MgScTa (space group I4mm) / MACE-MPA-0 (machine-learned potential) / formation energy 0.11 eV atom⁻¹
C2H5N3S3 (space group Cc) / r2SCAN+rVV10 (remark: doubtful: it includes the strain energy of another functional's geometry) / formation energy -0.02 eV atom⁻¹
Zr3Se2Te4 (space group P-3m1) / r2SCAN+rVV10 / formation energy -1.22 eV atom⁻¹
Nb2C (space group Pnnm) / PET-OMat-S (machine-learned potential) / formation energy -0.50 eV atom⁻¹; vs experiment: Nb2C (cph metal sublattice): formation enthalpy -0.673 eV/atom (298 K)
SnI3Br (space group Pmn21) / vdW-DF-C09 (remark: doubtful: it includes the strain energy of another functional's geometry) / formation energy -0.79 eV atom⁻¹
FeCo2PtNi4 (space group Pmmm) / optB86b-vdW (remark: doubtful: it includes the strain energy of another functional's geometry) / formation energy -0.04 eV atom⁻¹
Zr2WNb2C5 (space group R-3m) / PET-OMAD-S (machine-learned potential) / formation energy -0.65 eV atom⁻¹
IrCoSi4 (space group R-3m) / AM05 (remark: doubtful: it includes the strain energy of another functional's geometry) / formation energy -0.57 eV atom⁻¹
Ge5S2Se3 (space group I4/mmm) / DFT (LDA) (remark: doubtful: it includes the strain energy of another functional's geometry) / formation energy -0.32 eV atom⁻¹
ZrNbTi2V2Ru2 (space group P-4m2) / PET-OMat-S (machine-learned potential) / formation energy -0.24 eV atom⁻¹
Ga5N4P (space group R3m) / DFT (LDA) (remark: doubtful: it includes the strain energy of another functional's geometry) / formation energy -0.67 eV atom⁻¹
Ti3SnO8 (space group Immm) / DFT-HSE06 / formation energy -2.79 eV atom⁻¹
Ti3Ga4 (space group Immm) / SevenNet-l3i5 (machine-learned potential) / formation energy -0.40 eV atom⁻¹
Zr2Rh4CoNi (space group Cmmm) / DFT-PBEsol / formation energy -0.57 eV atom⁻¹
Au4Ga3P3 (space group P3m1) / AM05 / formation energy 0.11 eV atom⁻¹
CaPb2Se3 (space group I4/mmm) / DFT-r2SCAN / formation energy -1.22 eV atom⁻¹
NbSeS (space group P-3m1), P-3m1 order with 12% unlike pairs / MS0 (remark: doubtful: it includes the strain energy of another functional's geometry) / formation energy -0.90 eV atom⁻¹
AuPd2SnBi (space group P3m1) / WC / formation energy -0.02 eV atom⁻¹
CaAgZnSi2 (space group F222), F222 order / SevenNet-l3i5 (machine-learned potential) / formation energy -0.31 eV atom⁻¹
Nb2Sn3Se10 (space group C2/m) / DFT-r2SCAN (remark: doubtful: it includes the strain energy of another functional's geometry) / formation energy -0.60 eV atom⁻¹
NiGe2 (space group C2/m) / r2SCAN-L (remark: doubtful: it includes the strain energy of another functional's geometry) / formation energy -0.01 eV atom⁻¹
Au3InSnBi (space group R3) / DFT-PBEsol / formation energy -0.08 eV atom⁻¹
Ag2SbF8 (space group C2/m) / rev-vdW-DF2 / formation energy -1.79 eV atom⁻¹
Ti2Cu3 (space group I4/mmm) / DFT-r2SCAN / formation energy -0.09 eV atom⁻¹; vs experiment: formation enthalpy -46.8 kJ/mol (calorimetry)
Zn2N (space group P42/mnm) / DFT (LDA) / formation energy 0.23 eV atom⁻¹
LuCuSb2 (space group P4/nmm) / AM05 (remark: doubtful: it includes the strain energy of another functional's geometry) / formation energy -0.50 eV atom⁻¹
Au9InSn2 (space group P-6m2) / DFT-PBEsol / formation energy 0.05 eV atom⁻¹
Co6InGa3Al2 (space group Cm) / DFT-r2SCAN / formation energy -0.18 eV atom⁻¹
Ti4GaC2S (space group P-6m2) / DFT-HSE06 / formation energy -1.17 eV atom⁻¹
TaSiSe2 (space group P63/mmc) / SevenNet-l3i5 (machine-learned potential) / formation energy -0.22 eV atom⁻¹
RuPdSi (space group P4/nmm) / DFT-HSE06 (remark: doubtful: it includes the strain energy of another functional's geometry) / formation energy -0.45 eV atom⁻¹
Ir8Ni (space group I4/mmm) / DFT-HSE06 / formation energy 0.06 eV atom⁻¹